Computed values

| Formula | Symmetry | Case | Theory | Remark | Result | observed |
|---|---|---|---|---|---|---|
| In3PAs2 | I-4m2 | - | r2SCAN0 | - | calculated Eg (direct) 1.194 eV | In3PAs2 (alloy, F-43m): band gap 0.7 eV (0 K, transmission edge and photoluminescence) |
| orthorhombic Mo₃ReSe₈ | Pmm2 | - | GFN1-xTB (tight binding) | doubtful: it relaxed to a cell whose proportions differ from the given one's by over 8% | electronic DOS in a window of about ±0.4 eV centered on the Fermi energy 0.257 states/eV per atom; GH 17.11 GPa; Young's modulus (Voigt–Reuss–Hill average) 45.16 GPa; Poisson's ratio (Hill) 0.320 | - |
| orthorhombic In₃Sn₂ | Fmmm | +2.4% (001) biaxial strain | DFT (PBEsol) | - | a 4.485 Å; cell parameter along the b axis 4.894 Å; c-axis lattice parameter 23.88 Å; crystallographic density Dx 7.372 g/cm^3; mean distance to the closest neighbouring atom 3.270 Å; minimum distance from Sn to its nearest neighbors 3.265 Å | - |
| hexagonal MoS₂Se₂W | P6̄m2 | ε_biax = -4.5% in the (0001) plane, all other strains zero | HSE06@PBE | - | calculated Eg (direct) 1.793 eV | MoS2Se2W (alloy, P63/mmc): optical gap 1.74 eV (nanostructure, UV-Vis absorbance) |
| tetragonal MoNbO₅ | I4mm | - | r2SCAN meta-GGA | - | electronic DOS in a window of about ±0.2 eV centered on the Fermi energy 0.287 states/eV per atom | - |
| GeCP2H5I3 | Amm2 | - | r2SCAN meta-GGA | - | average volume per atom 25.8 Å³/atom | - |
| monoclinic Bi₂CoO₆Ru | C2/m | external pressure of 3 GPa | HSE06 hybrid DFT | doubtful | total magnetic moment per atom 0.46 μ_B/atom | - |
| Bi₂GeSeTe₃ | - | freestanding sheet | DFT (PBEsol) | doubtful | E_vac − E_CBM 4.45 eV | - |